| compound | space group | system | method | cell volume per atom [A^3/atom] | lab value |
|---|---|---|---|---|---|
| BaSrSi | F-43m | - | DFT-LDA | 37.2 | - |
| Pd2Cl5F3 | Cm | - | MACE-MPA-0 (machine-learned potential) | 20.1 | - |
| Rh2NbW5 | P-4m2 | - | GGA-PBEsol | 15.5 | - |
| GaIrMg | I4mm | +1% biaxial strain parallel to (001) | HSE | 15.2 | - |
| GaAlBeTe3Se | P1 | - | HSE | 27.2 | - |
| Mg3Zr2 | R-3m | +1% biaxial strain in the (0001) plane | r²SCAN | 23.7 | - |
| hcp Ir | P63/mmc | +3.6% biaxial strain in the (11-20) plane | HSE | 14.7 | unstrained Ir (Fm-3m): volume 14.15 Å³/atom (diffraction) |
| Pd | Fm-3m | - | MACE-MPA-0 (machine-learned potential) | 15.5 | volume 14.75 Å³/atom (diffraction) |